| crystal | space group | case | theory | remark | result | experiment |
|---|---|---|---|---|---|---|
| Al₄Co₂MoTi | Pmm2, #25 | - | DFT (PBE) | - | formation energy -0.20 eV/atom | - |
| molybdenum ditelluride | - | two-dimensional structure | DFT (PBEsol) | - | lattice constant a 3.361 Å; lattice constant b 6.315 Å; mean distance to the nearest neighbour 2.711 Å; height between the outermost atoms 4.103 Å | - |
| CuNi | C2/m, #12 | - | DFT-LDA | - | shortest distance from Ni to its first shell of neighbours 2.409 Å; longest distance from Ni to its first shell of neighbours 2.476 Å | - |
| GeSi5C6 | P3m1 | on the lattice of SnSi5C6 | GFN1-xTB (tight binding) | - | hole mass (harmonic mean over directions) 0.945 m_e | - |
| Pd₃Rh₃SbBi₅ | Cm, #8 | - | MACE-MPA-0 (machine-learned potential) | - | bulk modulus 96 GPa | - |
| Mo₂GdKO₆ | P4/mmm, #123 | - | r2SCAN meta-GGA | - | largest spin moment on one atom 6.666 μB | - |
| barium iron niobate | Fm3̄m, #225 | - | DFT (PBEsol) | - | magnetic moment 0.49 μB/atom | - |
| NbW2Mo | C2/m | C2/m order with 67% unlike pairs | PET-OMAD-S (machine-learned potential) | - | shear modulus (Hill average) 92.79 GPa; Young's modulus (Hill average) 247.8 GPa; highest zone-centre vibration of the computed cell 272.9 cm⁻¹; energy relative to the P2/m order -2.398 meV/atom; Poisson's ratio (Hill average) 0.335; longitudinal speed of sound in a polycrystal 5.092 km/s | - |
| Sc2GaN3 | P-3m1 | on the lattice of Sc2InN3 | DFT (PBEsol) | - | lowest optical phonon at the zone centre (negative if imaginary) 65.39 cm⁻¹; mean electronic relative permittivity 10.04 | - |
| PbGe₃ | P6̄m2, #187 | - | DFT (PBE) | - | density of states within about 0.2 eV of the Fermi level 0.161 states/eV per atom; shear modulus (Hill average) 24.60 GPa; Young's modulus (Hill average) 62.42 GPa; elastic constant C11 79.54 GPa; elastic constant C12 32.17 GPa; elastic constant C13 22.39 GPa | - |
| KNaSbNbO₆ | F4̄3m, #216 | -1.5% biaxial strain in the (110) plane | PET-OMAD-S (machine-learned potential) | - | volume 12.2 Å³/atom | - |
| TiZrTaS₆ | - | two-dimensional structure | PW91 | - | work function 5.45 eV | - |
| HgK₂O₂ | I4/mmm, #139 | -0.5% uniaxial strain along [110] | DFT (PBE) | - | calculated smallest direct gap 2.300 eV | - |
| rhombohedral NdOF | R-3m | -3% biaxial strain in the (0001) plane | CHGNet 0.3.0 (machine-learned potential) | - | energy relative to the unstrained cell 15.17 meV/atom; mean in-plane stress, positive in tension -5.696 GPa | - |
| Na2CrI6O18 | P-1 | - | r2SCAN meta-GGA | - | magnetic moment 0.07 μB/atom | - |
| 2H-tungsten diselenide | - | - | r2SCAN+rVV10 | - | volume 20.7 Å³/atom | volume = 20.26 Å³/atom (diffraction) |
| copper | Fm3̄m, #225 | - | r2SCAN meta-GGA | doubtful | mean Fermi velocity 11.51 10⁵ m/s | - |
| Sb₂RuFeO₆ | Pmm2, #25 | - | DFT (PBEsol) | doubtful | lattice constant a 3.675 Å; lattice constant b 7.456 Å; lattice constant c 4.650 Å; density 6.469 g/cm³; mean distance to the nearest neighbour 1.952 Å | - |
| cobalt aluminide | P6₃/mmc, #194 | - | DFT (PBEsol) | - | volume 11.9 Å³/atom | - |
| ZnTi₄GeC₂ | P6̄m2, #187 | +2% biaxial strain in the (10-10) plane, other dimensions held | DFT (PBE) | - | density of states within about 0.2 eV of the Fermi level 0.500 states/eV per atom; energy relative to the unstrained cell 10.17 meV/atom; mean in-plane stress, positive in tension 6.004 GPa | - |
| AsGaSe2Te | R3m | - | PET-OMat-S (machine-learned potential) | doubtful: it includes the strain energy of another functional's geometry | formation energy -0.15 eV/atom | - |
| Zn₃HgSe₂Te₂ | P3m1, #156 | -1.5% biaxial strain in the (0001) plane | Stillinger-Weber (force field) | - | volume 26.1 Å³/atom | - |
| AlCoRuTa | P4mm, #99 | - | DFT (PBEsol) | - | bulk modulus 225 GPa | - |
| CuCo | Pmmn, #59 | - | DFT (PBEsol) | - | magnetic moment 0.76 μB/atom | - |